With GFN1-xTB (tight binding), we obtain for Ga3P2As (Cm, monoclinic) (Cm atomic arrangement) an average volume per atom of 22.9 Å^3/atom.
Calculations on HfZr2SiO8 (Cm, monoclinic) with SevenNet-0 (machine-learned potential) yield an average volume per atom of 13.3 Å^3/atom.
Calculations on PbTiO2Te (I4mm, tetragonal) with PBEsol yield an average volume per atom of 17.3 Å^3/atom.
Calculations on B2 CoAl (Pm-3m) (-1% biaxial strain in the (001) plane) with PBE yield an average volume per atom of 11.5 Å^3/atom.
Calculations on BaCa2Ti3O9 (Cmmm, orthorhombic) (under 3 GPa) with rigid-ion Morse (force field) yield an average volume per atom of 11.7 Å^3/atom.
With PBE, we obtain for Pb2GaNbO6 (P4/mmm, tetragonal) an average volume per atom of 13.0 Å^3/atom.
With PBEsol, we obtain for rock-salt NbN an average volume per atom of 10.5 Å^3/atom. When NbN (Fm-3m) is measured, the volume is 10.47 Å³/atom (diffraction).
With PBE, we obtain for SmCo4Sb12 (Im-3, cubic) an average volume per atom of 22.9 Å^3/atom.
Calculations on Pd3In (Pm-3m, cubic) with r2SCAN yield an average volume per atom of 16.0 Å^3/atom.
Calculations on ordered InSe0.25S0.75 (P-3m1, trigonal) (under biaxial strain of +1% in the (0001) plane) with PET-OMAD-S+D3(BJ) (machine-learned potential) yield an average volume per atom of 25.7 Å^3/atom.
With SevenNet-l3i5 (machine-learned potential), we obtain for BiInO2S (I4mm, tetragonal) an average volume per atom of 17.0 Å^3/atom.
With PBE+D2, we obtain for SnZnS2 (P-6m2) an average volume per atom of 26.6 Å^3/atom.
With GFN1-xTB (tight binding), we obtain for rock-salt PbSe (Fm-3m) an average volume per atom of 26.0 Å^3/atom. In the lab, it shows a volume of 28.67 Å³/atom (298 K, diffraction).
Calculations on Ta2W3CN4 (P-6m2) (-2% biaxial strain in the (11-20) plane) with PET-OMat-S (machine-learned potential) yield an average volume per atom of 10.5 Å^3/atom.
With MACE-MPA-0 (machine-learned potential), we obtain for ordered Sn0.75Ge0.25O2 (P2, monoclinic) ([010] axis strained uniaxially by +2%) an average volume per atom of 11.7 Å^3/atom.
With PBEsol, we obtain for C15 LaMg2 (Fd-3m) an average volume per atom of 27.3 Å^3/atom. Experiment gives it a volume of 28.14 Å³/atom (diffraction).